DFT results

vdW-DF3-opt1 run on Pt6CuSb [I4/mmm, no. 139] finished: electronic DOS in a window of about ±0.4 eV centered on the Fermi energy = 0.747 states/eV per atom
LDA (VWN) run on Co4Au5 [I4/mmm], spins ferromagnetic finished: electronic DOS in a window of about ±0.4 eV centered on the Fermi energy = 1.121 states/eV per atom, electron spin polarization in an energy window around EF = -73.15 %, maximum spin magnetic moment on a single atom = 1.770 μ_B
revTPSS run on HfZrTi6N8 [Fmmm, no. 69] finished: electronic DOS in a window of about ±0.4 eV centered on the Fermi energy = 0.399 states/eV per atom
HSEsol+SOC run on NbPdSi [Pnma], +2.4% biaxial strain in the (010) plane finished: electronic DOS in a window of about ±0.4 eV centered on the Fermi energy = 0.428 states/eV per atom
N12 run on Ti2TaNb5 [P4_2/mmc, no. 131] finished: electronic DOS in a window of about ±0.4 eV centered on the Fermi energy = 1.599 states/eV per atom
rev-vdW-DF2 run on TiW3S7Se [P3m1, no. 156] finished: electronic DOS in a window of about ±0.4 eV centered on the Fermi energy = 0.173 states/eV per atom
r²SCAN+rVV10 run on W5Te8 [C2/m, no. 12] finished: electronic DOS in a window of about ±0.4 eV centered on the Fermi energy = 0.524 states/eV per atom
DFT-HSE06 run on Hf3TaSiGe [Ama2, no. 40] finished: electronic DOS in a window of about ±0.4 eV centered on the Fermi energy = 0.328 states/eV per atom
DFT-r2SCAN run on LuAg2O4 [I4_1/a, no. 88] (remark: doubtful: the cells may be in different spin or electronic states, so their differences needn't come from the stated change) finished: electronic DOS in a window of about ±0.4 eV centered on the Fermi energy = 0.520 states/eV per atom
DFT (LDA) run on MgTaPtAu [I-4m2] finished: electronic DOS in a window of about ±0.4 eV centered on the Fermi energy = 0.582 states/eV per atom
DFT-PBEsol run on Nb3VO8 [Pmmm, no. 47], -0.8% [100] uniaxial strain finished: electronic DOS in a window of about ±0.4 eV centered on the Fermi energy = 0.490 states/eV per atom, electron spin polarization in an energy window around EF = 38.60 %, maximum spin magnetic moment on a single atom = 1.594 μ_B
DFT-PBEsol run on USb2 [P4/nmm], +1% uniaxial strain along [100] finished: electronic DOS in a window of about ±0.4 eV centered on the Fermi energy = 2.147 states/eV per atom, maximum spin magnetic moment on a single atom = 1.821 μ_B, elastic strain energy = 0.370 meV/atom, stress along the uniaxial loading direction (positive for tension) = 0.483 GPa; vs observed: USb2 (P4/nmm): ordered moment = 1.9 μB (for U, at a low temperature, by neutron diffraction, on a single crystal)